HfRh3 in Pm-3m by vdW-DF3-opt2 -> a-axis length 3.915 Å [expt.: a = 3.911 Å (diffraction)]
potassium red bronze (KMo3O9) by BLYP (remark: it relaxed far from the starting structure) -> formation enthalpy -2.16 eV/atom
perovskite KCoF3 in Pm-3m, on the r2SCAN+U structure by r²SCAN+U with independent particles and G0W0's gap, where absorption reaches 1 per μm -> theoretical optical band gap 6.93 eV
double perovskite Ca2InNbO6 by PBE0 -> high-frequency dielectric constant 4.10
Nd4InSbS9 in P4_32_12, No. 96 by HSE06+D3 (remark: 4f levels left out) -> theoretical direct band gap 3.04 eV
CrF2 in P2_1/c, No. 14 by r²SCAN+rVV10 -> magnetic moment 1.33 Bohr magnetons per atom
NaCl-type InTe by r²SCAN0 -> formation enthalpy -0.40 eV/atom [expt.: InTe (I4/mcm): formation enthalpy -17.2 kcal/mol (298 K)]
NbRh3 in Pm-3m, No. 221 by BEEF-vdW, with its ensemble's spread -> formation enthalpy -0.52 eV/atom
KPb2Cl5 in P2_1/c, No. 14, structure from r2SCAN with the rVV10 vdW correction by mTASK (remark: it relaxed far from the starting structure) -> theoretical direct band gap 5.83 eV [expt.: band gap 4.79 eV (monoclinic)]
Mn3Si in Fm-3m, No. 225 by OFR2 -> formation enthalpy -0.35 eV/atom [expt.: formation enthalpy -136.8 kJ/mol]
rocksalt NaBr by MS2 -> longitudinal acoustic velocity (vL) 3.55 km s⁻¹, transverse sound speed cT 2.04 km s⁻¹, Debye temperature (ΘD) 227 K [expt.: longitudinal speed of sound 3.33 km/s (NaCl structure, polycrystal, derived from elastic constants and density, VRH average), transverse speed of sound 1.885 km/s (298 K), Debye temperature 224 K (calorimetric, from low-temperature T^3 dependence)]
rocksalt YN by r²SCAN0 -> theoretical direct band gap 2.49 eV [expt.: smallest direct gap 1.45 eV (powder, optical absorption edge)]
EuVO4 in I4_1/amd, No. 141 by vdW-DF3-opt2 -> theoretical energy gap 0.00 eV
pyrite FeS2 in Pa-3 by r²SCANh -> Debye temperature (ΘD) 740 K [expt.: Debye temperature 630 K (cubic, calorimetric)]
monoclinic Li2ZrO3 by BEEF-vdW -> formation enthalpy -2.77 eV/atom [expt.: formation enthalpy -1760.2 kJ/mol (298.15 K)]
Dy3Ga5O12 in Ia-3d by PBEsol (remark: of the electrons alone, at long wavelengths) -> n 2.05, birefringence 0.000
Nb3Se5Cl7 in P2_1/m, No. 11 by r²SCAN+D3 -> theoretical energy gap 1.27 eV [expt.: band gap 1.49 eV (monoclinic, 300 K)]
SbF3 in Ama2, No. 40, structure from r2SCAN with the rVV10 vdW correction by RPA -> cohesive energy 3.58 eV/atom [expt.: cohesive energy 3.66 eV per atom (heats of formation)]
BeTe in F-43m, No. 216 by HSEsol -> a-axis length 5.600 Å [expt.: a = 5.59 Å (zincblende)]
cubic SrTiO3 in Pm-3m, No. 221 by r²SCANh (remark: the highest of several) -> long-wavelength LO phonon frequency ωLO 787 cm^-1
KVO3 in Pbcm by revPBE -> formation enthalpy -2.28 eV/atom [expt.: formation enthalpy -1170 kJ/mol (orthorhombic)]
LiSrAlF6 (LiSAF) by MS2 -> volume per atom 12.7 Å^3/atom
B1 LaS by AM05 (remark: the same as its TO mode, since it is a metal in this method) -> long-wavelength LO phonon frequency ωLO 264 cm^-1
MoPt2-type VPt2 in Immm, No. 71 by r2SCAN -> formation enthalpy -0.61 eV/atom [expt.: formation enthalpy -111.6 kJ/mol (direct synthesis calorimetry at 1473 K)]
lorándite TlAsS2 by PBE0 -> volume per atom 28.3 Å^3/atom [expt.: volume 25.65 Å³/atom (diffraction)]
tetragonal Mo2N by r2SCAN -> cohesive energy 5.67 eV/atom
orthorhombic SrBi2Nb2O9 by HSE06 (remark: the highest polar mode's) -> zone-centre transverse optical phonon frequency 903 cm^-1
B2 ScRu in Pm-3m, No. 221 by PBE -> volume per atom 16.6 Å^3/atom [expt.: volume 16.43 Å³/atom (diffraction)]
orthorhombic CsPbBr3, structure from r2SCAN with the rVV10 vdW correction by DD-r²SCANH with spin-orbit coupling -> theoretical direct band gap 2.33 eV
orthopyroxene-type MnGeO3 by BLYP -> formation enthalpy -1.59 eV/atom
D024 TiPd3 in P63/mmc by BLYP -> formation enthalpy -0.62 eV/atom [expt.: formation enthalpy -260 kJ/mol (powder, direct synthesis calorimetry)]
chalcopyrite MnGeAs2 by AM05 -> formation enthalpy 0.10 eV/atom